Computed values

Compound; Space group; System; Functional; Remark; ω_max(Γ) [1/cm]; experiment
orthorhombic K4SiGeP4; No. 23; +1% uniaxial strain along [001]; DFT (PBEsol); without LO-TO splitting; 444; -
rhombohedral Ba4N2HI; No. 166; on the lattice of Ba4N2HBr; r2SCAN meta-GGA; without LO-TO splitting; 771; -
Hf2RuCu; Fm-3m; +0.8% uniaxial strain along [110]; PET-OMAD-S (machine-learned potential); without LO-TO splitting; 158; -
antiperovskite Ti3AlC; -; +2.4% biaxial strain in the (001) plane; HSE03; without LO-TO splitting; 736; -
trigonal HgMg5S3Se3; No. 156; -; DFT (PBEsol); without LO-TO splitting; 378; -
tetragonal ordered Zn0.5Cd0.5O; No. 123; +3.6% uniaxial strain along [001]; r2SCAN meta-GGA; without LO-TO splitting; 442; -
monoclinic silver carbonate; No. 11; -; r2SCAN meta-GGA; without LO-TO splitting; 1516; -
cubic YAgCuIn; No. 216; -; PET-MAD-S 1.6 (machine-learned potential); without LO-TO splitting; 164; -
tetragonal Cd2La3In; No. 123; -; SevenNet-0 (machine-learned potential); without LO-TO splitting; 84; -
cubic Cs3PS4; No. 217; -; PET-MAD-S 1.6+D3(BJ) (machine-learned potential); without LO-TO splitting; 501; -
hexagonal NiCo2Sn2; No. 187; -; DFT (PBEsol); "not the ground state; without LO-TO splitting"; 287; -
orthorhombic sulfur; No. 67; at 0.5 GPa; r²SCAN+D3(BJ); without LO-TO splitting; 751; S (Fddd) at ambient pressure: highest zone-centre phonon 476.8 cm⁻¹ (vibrational spectroscopy below 20 K)